| crystal | symmetry | system | method | remark | result | measured |
|---|---|---|---|---|---|---|
| Ca2MnBiO6 | C2/m | - | HSE06 hybrid DFT | not the ground state | net magnetic moment μ 0.37 Bohr magnetons per atom | - |
| Be3Nb | R-3m | tungsten replacing niobium (16-fold site), 1-in-12 replacement | SevenNet-0 (machine-learned potential) | - | energy of substitution -0.54 eV | - |
| ZrTeSe4 | C2/m | freestanding sheet, 1-layer slab | rVV10 | - | EA 4.87 eV | - |
| Ba2Pd6SiAs | R-3m | (10-10) face, 7.7 Å thick film | HSE06 hybrid DFT | - | ionization potential 3.50 eV | - |
| HgPtCl6 | C2/m | freestanding sheet, N = 2 layers | r2SCAN meta-GGA | - | ionization potential 6.93 eV | - |
| Sn2Ge3Se2Te3 | R3m | (11-20) surface, 8.3 Å film | r2SCAN meta-GGA | - | ionization potential 4.92 eV | - |
| ScWCr4 | F-43m | - | r2SCAN meta-GGA | - | cell length a 6.883 Å | - |
| HfZrSi4 | P-1 | - | HSE06 hybrid DFT | - | density of states within about 0.4 eV of the Fermi energy 0.237 states/eV per atom; maximum zone-centre vibrational frequency of the computational cell 450.2 cm^-1; energy of mixing ΔE_mix (reference states: HfSi2 and ZrSi2, both in space group Cmcm) -0.639 meV/atom | - |
| Zr2Pt4S6AsSe5 | Cm | close pair | r²SCAN+D3(BJ) | - | closest separation of the As atom pair 3.055 Å | - |
| Ag4Al7 | C2/m | (001) face, 6.6 Å thick film | r2SCAN meta-GGA | - | γ_surf 1.02 J/m² | - |
| ilmenite nickel titanate | R-3 | (11-20) face, 7.5 Å thick film | HISS | not the ground state | highest spin magnetic moment among all atomic sites 1.771 μ_B | - |
| La5Ru2Au | Fmmm | neutral ruthenium vacancy defect, 32 atoms per supercell, pure elements as reference | PET-OMat-S (machine-learned potential) | - | formation energy E_f 1.04 eV | - |
| chalcopyrite CuBSe2 | I-42d | Ge substituting for Cu, 1 in 10 | HSE06 hybrid DFT | doubtful: it includes the strain energy of another functional's geometry | energy of substitution 3.49 eV | - |
| Pb4SnSe4Te | Cm | (010) face, 8.7 Å thick film | HSE12s | - | computed minimum direct band gap 1.389 eV | bulk Pb4SnSe4Te (alloy, Fm-3m): band gap 0.14 eV (300 K, handbook value) |
| In4GaP4As | I-4m2 | selenium replacing phosphorus (next to 4 In), 1-in-12 replacement | HSE06 hybrid DFT | - | computed widest gap in the density of states around EF 1.028 eV; computed energy gap between occupied and unoccupied states 0.000 eV | - |
| Cu2Cr3AsS8 | R-3m | - | HSE06 hybrid DFT | - | highest spin magnetic moment among all atomic sites 2.828 μ_B | - |
| InTaO4 | Cmmm | (100) surface, 6.8 Å film | DFT (PBEsol) | - | EA 5.78 eV | - |
| InGa5Te3Se3 | - | neutral selenium vacancy defect (site 1 of 3) in a sheet, 36 atoms per supercell, pure elements as reference | PET-OMat-S+D3(BJ) (machine-learned potential) | - | formation energy E_f 2.52 eV | - |
| Ta5Nb3 | P4/mmm | (110) face, 4.6 Å thick film | r2SCAN meta-GGA | - | WF 4.55 eV | - |
| PtTe | R-3m | tin replacing platinum, 25% Sn doping | OFR2 | - | density of states within about 0.4 eV of the Fermi energy 0.571 states/eV per atom | - |
| B2 LaTl | - | neutral lanthanum vacancy defect, supercell of 32 atoms, under lanthanum-rich conditions | vdW-DF3-opt2 | doubtful: it includes the strain energy of another functional's geometry | formation energy E_f 1.71 eV | - |
| Y2Ir4RhB4 | Fmmm | neutral iridium vacancy defect (site 2 of 2), 33-atom supercell | DFT-LDA | - | density of states within about 0.4 eV of the Fermi energy 0.271 states/eV per atom | - |
| Ga7P2As3Sb2 | P1 | - | r2SCAN meta-GGA | - | cell length a 4.055 Å; b-axis length 5.731 Å; lattice parameter c 14.64 Å | - |
| Cd2ZnS2Se | Cm | neutral selenium vacancy defect (site 2 of 2), 24 atoms per supercell, pure elements as reference | DFT (PBEsol) | doubtful: it relaxed to a cell whose proportions differ from the given one's by over 8% | formation energy E_f 2.28 eV | - |
| Co8Pt | I4/mmm | neutral cobalt vacancy defect (next to 10 Co and 2 Pt), supercell of 27 atoms, under cobalt-rich conditions | MACE-MPA-0 (machine-learned potential) | - | formation energy E_f 1.60 eV | - |
| YScN2 | P-3m1 | neutral nitrogen vacancy defect (next to 3 Sc and 3 Y), 48-atom supercell | HLE17 | doubtful | total spin moment ms of the cell 0.006 μ_B; highest spin magnetic moment among all atomic sites 0.000 μ_B | - |
| SrBeSbH | P3m1 | (11-20) face, 16.8 Å thick film | r2SCAN meta-GGA | - | computed bandgap 1.39 eV | - |
| gamma-Nb4N3 | I4/mmm | Ir substituting for Nb (5-fold site), 1 in 20 | PET-OMAD-S (machine-learned potential) | - | energy of substitution 3.61 eV | - |
| Rb2NaAlH6 | Fm-3m | tin replacing aluminum, 1-in-4 replacement | DFT (PBEsol) | doubtful | total spin moment ms of the cell 0.481 μ_B; highest spin magnetic moment among all atomic sites 0.045 μ_B | - |
| ScZn2 | P63/mmc | (10-10) face, 9.0 Å thick film | HSE06 hybrid DFT | - | density of states within about 0.2 eV of the Fermi energy 0.444 states/eV per atom | - |
| Ba2In5Al3 | P-4m2 | - | r2SCAN meta-GGA | - | density of states within about 0.4 eV of the Fermi energy 0.270 states/eV per atom | - |
| MgIrP | P21/c | - | DFT-LDA | - | density of states within about 0.4 eV of the Fermi energy 0.223 states/eV per atom | - |